Simulation summary

| compound | symmetry | case | lab value | method | remark | result |
|---|---|---|---|---|---|---|
| Ga5BAs6 | Pmm2 | - | - | PBEsol | - | formation energy from the elements -0.20 eV per atom |
| SrSiF | R-3m | - | - | PBEsol | without LO-TO splitting | highest optical phonon frequency at Γ 409 cm⁻¹ |
| SrHfAu2 | P4/mmm | - | - | r2SCAN | - | density ρ 11.88 g/cm3; mean distance to the closest neighbouring atom 3.003 Å; cell parameter a 3.500 Å; cell length c 7.533 Å; mean distance between the gold site and the 5 closest atoms 2.892 Å |
| Ag2Sc2S3Se | C2 | biaxially strained by -2% in the (001) plane | - | r2SCAN | - | computed minimum direct band gap 2.324 eV |
| BaK2SnS2Se2 | C2 | - | - | PBEsol | - | computed energy band gap 1.99 eV |
| Ti2Pt2SnSi | P-4m2 | - | - | PET-OMAD-S (machine-learned potential) | - | bulk modulus B 157 GPa |
| CaSn2Se3 | Immm | - | - | r2SCAN | - | longest Se–neighbour distance in the first coordination sphere 3.052 Å |
| Ba4CaTe5 | R-3m | - | - | optB88-vdW | - | softest optical mode frequency at q = 0 (negative if unstable) 37.03 cm⁻¹ |
| ZrSi2C3 | Imm2 | - | - | r2SCAN | without LO-TO splitting | highest optical phonon frequency at Γ 799 cm⁻¹ |
| Sb4Se3 | Pnma | - | - | r2SCAN+D3(BJ) | without LO-TO splitting | highest optical phonon frequency at Γ 222 cm⁻¹ |
| MgHg2ZnTe4 | Pmm2 | - | - | GW (G0W0 from r2SCAN) | - | computed minimum direct band gap 1.201 eV |
| Sr2Li2HfSe5 | C2/m | - | - | r2SCAN | - | speed of sound (shear waves, polycrystal) 2.215 km s⁻¹; θD^el 252.1 K |
| ZnSnF6 (zinc hexafluorostannate) | R-3 | biaxially strained by -3% in the (0001) plane | unstrained ZnSnF6 (R-3): volume 13.55 Å³/atom (diffraction) | PBEsol | - | V/N 13.1 Å³/atom |
| Ti3GaC | Cmcm | - | - | r2SCAN+SOC | - | electronic density of states near the Fermi level (within about 0.2 eV) 0.616 states/eV per atom |
| Sr4GeSeI2 | P2/m | - | - | AM05 | - | V/N 36.0 Å³/atom |
| rock-salt zirconium mononitride | - | uniaxial strain ∥ [111]: -3% | unstrained ZrN (NaCl type, Fm-3m): band gap 0 eV (a metal, no gap) | HSE06 | - | computed energy band gap 0.00 eV |